Computed values

Formula & Space group & Functional & Result & expt. \\
\hline
CuMnO2 & C2/m & PBE+D3 & lattice constant a 5.570 Å; lattice constant b 2.862 Å; lattice constant c 5.906 Å; cell angle β 103.47 degrees & a = 5.592, b = 2.883, c = 5.892 Å (on the paper's own axes) \\
sodium iodide & #225 & DFT-PBE & lattice constant a 6.530 Å & a = 6.46 Å (300 K) \\
LaOBr & P4/nmm & HSEsol & lattice constant a 4.106 Å; lattice constant c 7.395 Å & a = 4.145, c = 7.359 Å (PbFCl type) \\
HoRh2 & Fd-3m & r2SCAN+rVV10 & lattice constant a 7.431 Å & a = 7.426 Å (C15 Cu2Mg type) \\
defect chalcopyrite CdIn2Te4 & I-4 & revPBE+D3 & lattice constant a 6.201 Å; lattice constant c 12.378 Å & a = 6.2 Å \\
Pd2Ga & Pnma & PBE+D3 & lattice constant a 5.476 Å; lattice constant b 4.062 Å; lattice constant c 7.789 Å & a = 5.493, b = 4.064, c = 7.814 Å (diffraction, on the paper's own axes) \\
rubidium hexafluorozirconate & #164 & B3LYP & lattice constant a 6.260 Å; lattice constant c 4.925 Å & a = 6.16, c = 4.82 Å (X-ray diffraction) \\
normal spinel magnesium aluminate & - & AM05 & lattice constant a 8.115 Å & a = 8.083 Å (face-centred cubic) \\
Ni31Si12 & P321 & B3LYP & lattice constant a 6.656 Å; lattice constant c 12.439 Å & a = 6.671, c = 12.288 Å (diffraction) \\
NaBrO3 & P213 & optB88-vdW & lattice constant a 6.680 Å & a = 6.707 Å (single crystal, 298.2 K, X-ray diffraction) \\
Ca2N & R-3m & MS2 & lattice constant a 3.592 Å; lattice constant c 19.210 Å & a = 3.638 Å (anti-CdCl2 type) \\
cobalt diphosphide & #14 & revPBE & lattice constant a 5.564 Å; lattice constant b 5.568 Å; lattice constant c 5.637 Å; cell angle β 114.32 degrees & a = 5.55, b = 5.54, c = 5.61 Å (powder, on the paper's own axes) \\